{"compound": "Sn3HfS3Se5", "space_group": "P3m1", "method": "rev-vdW-DF2", "volume [Å³/atom]": 24.8}
{"compound": "MnPt2Sc", "space_group": "P4/mmm", "system": "-3.6% biaxial strain in the (001) plane, other dimensions held", "method": "WC", "direction-averaged in-plane stress σip (positive for tension) [GPa]": -16.36}
{"compound": "AsBiCa2OSr2", "space_group": "I4mm", "method": "HSE06 hybrid DFT", "heat of formation [eV/atom]": -1.76}
{"compound": "FeMn4Pd", "space_group": "Amm2", "method": "GGA-PBEsol", "remark": "doubtful", "magnetic moment per atom [Bohr magnetons per atom]": 0.22}
{"compound": "ordered Mg0.2Cd0.4Hg0.4Se", "space_group": "I-4m2", "system": "+1.6% biaxial strain in the (001) plane, other dimensions held", "method": "revM11", "remark": "doubtful: the k-mesh, or the interpolation on it, may be too coarse", "theoretical Eg (direct) [eV]": 6.021}
{"compound": "NbCu7", "space_group": "Fm-3m", "method": "SCAN+rVV10", "volume [Å³/atom]": 12.4}
{"compound": "Mo2Cr3C2", "space_group": "C2/m", "system": "+2.4% uniaxial strain along [100]", "method": "GGA-PBEsol", "volume [Å³/atom]": 10.4}
{"compound": "ordered MgTiIrIn0.5Al0.5", "space_group": "P-4m2", "system": "-0.5% biaxial strain in the (001) plane", "method": "r2SCAN meta-GGA", "remark": "doubtful", "electron effective mass [m0]": 3.79}
{"compound": "CoMgRuZr", "space_group": "F-43m", "system": "on the lattice of ZrRuCoAl", "method": "r2SCAN meta-GGA", "magnetic moment per atom [Bohr magnetons per atom]": 0.00}
{"compound": "Cl6InNa3", "space_group": "R-3", "method": "WC", "B0 [GPa]": 21}
{"compound": "ordered Sr0.2Ca0.8O", "space_group": "C2/m", "method": "HSE06 hybrid DFT", "theoretical band gap Eg [eV]": 5.16}
{"compound": "InN", "space_group": "F-43m", "system": "+6.75% shear strain between [110] and [001]", "method": "r2SCAN meta-GGA", "strain energy [meV/atom]": 18.52, "shear stress component [GPa]": 5.664}
{"compound": "cubic NpPd3", "method": "GGA-PBEsol", "magnetic moment per atom [Bohr magnetons per atom]": 0.00}
{"compound": "Co2S", "space_group": "Cmcm", "system": "at 8 GPa", "method": "DFT-LDA", "density of states within about 0.2 eV of the Fermi energy [states/eV per atom]": 0.876}
{"compound": "Al4CoPtRh2", "space_group": "R-3m", "method": "r2SCAN meta-GGA", "cell parameter a [Å]": 4.208, "c-axis length [Å]": 20.64, "mass density [g/cc]": 8.939, "mean NN distance [Å]": 2.526}
{"compound": "Ce2Ru2Al2C", "space_group": "C2/m", "method": "HSE03", "theoretical band gap Eg [eV]": 0.00}
{"compound": "C4MoW2Zr", "space_group": "C2/m", "method": "vdW-DF2", "remark": "doubtful: the cells may differ in a second way, such as a distortion that only some of them made, so their differences needn't come from the stated change", "heat of formation [eV/atom]": -0.12}
{"compound": "CoMnSi2", "space_group": "P21", "method": "PBEsol+DMFT", "largest long-lived d-shell local moment in the paramagnetic state [μ_B]": 0.431, "highest instantaneous on-site magnetic moment of the d electrons [μ_B]": 1.858, "mass enhancement factor": 1.478}
{"compound": "ordered Hf0.5Zr0.5S1.75Se0.25", "space_group": "P3m1", "method": "mTASK", "harmonic mean of the directional hole effective masses [m0]": 0.370}
{"compound": "Pb3Se2Sn3Te4", "space_group": "Cm", "method": "HSE06 hybrid DFT", "theoretical Eg (direct) [eV]": 0.516}
{"compound": "AgAlMg2Se4", "space_group": "I-42m", "method": "r2SCAN meta-GGA", "B0 [GPa]": 54}
{"compound": "AsCu3Te4", "space_group": "Pmn21", "system": "-1.5% biaxial strain in the (001) plane", "method": "PET-OMat-S (machine-learned potential)", "strain energy [meV/atom]": 3.186, "direction-averaged in-plane stress σip (positive for tension) [GPa]": -1.286}
{"compound": "Ba2UCrO6", "space_group": "P4/mmm", "system": "P4/mmm order with 67% unlike pairs", "method": "M06-SX", "largest on-site spin moment [μ_B]": 2.925}
{"compound": "Ni2Se3", "space_group": "R-3", "system": "-1% biaxial strain in the (0001) plane", "method": "GGA-PBEsol", "theoretical band gap Eg [eV]": 0.00}
{"compound": "V2CrFe9", "space_group": "P4/mmm", "method": "r2SCAN meta-GGA", "remark": "doubtful: the reference from which the result counts may be unsound", "heat of formation [eV/atom]": 0.07}
{"compound": "PbS3Sn", "space_group": "Pm-3m", "system": "at 12 GPa", "method": "GGA-PBEsol", "density of states within about 0.2 eV of the Fermi energy [states/eV per atom]": 0.257, "Voigt–Reuss–Hill shear modulus [GPa]": 45.84, "Young's modulus E in the Hill approximation [GPa]": 121.4, "C11 [GPa]": 222.5, "C12 [GPa]": 61.80, "C44 [GPa]": 30.91}
{"compound": "Ag4SiGeS6", "space_group": "P1", "system": "-2% uniaxial strain along [100]", "method": "r2SCAN meta-GGA", "cell parameter a [Å]": 6.398, "lattice parameter b [Å]": 6.650, "c-axis length [Å]": 7.053, "mass density [g/cc]": 4.665, "mean NN distance [Å]": 2.267, "shortest S nearest-neighbour distance [Å]": 2.076}
{"compound": "La2CuIrAs2O2", "space_group": "P-4m2", "system": "-3% biaxial strain in the (001) plane", "method": "MACE-MPA-0 (machine-learned potential)", "strain energy [meV/atom]": 13.06, "direction-averaged in-plane stress σip (positive for tension) [GPa]": -3.750}
{"compound": "WZ InP", "system": "-2.4% biaxial strain in the (10-10) plane", "method": "PET-OMat-S (machine-learned potential)", "volume [Å³/atom]": 25.6, "measured": "unstrained InP (F-43m): volume 25.41 Å³/atom (diffraction)"}
{"compound": "HfSe6Zr2", "space_group": "P-3m1", "method": "r2SCAN meta-GGA", "density of states within about 0.2 eV of the Fermi energy [states/eV per atom]": 0.269}
{"compound": "Ag3Cd", "space_group": "P63/mmc", "system": "-1.5% biaxial strain in the (0001) plane", "method": "CHGNet 0.3.0 (machine-learned potential)", "strain energy [meV/atom]": 2.104, "direction-averaged in-plane stress σip (positive for tension) [GPa]": -1.262}
{"compound": "AlCr2O6Sc", "space_group": "R3", "system": "+1.6% uniaxial strain along [0001]", "method": "LDA+U", "theoretical band gap Eg [eV]": 2.42}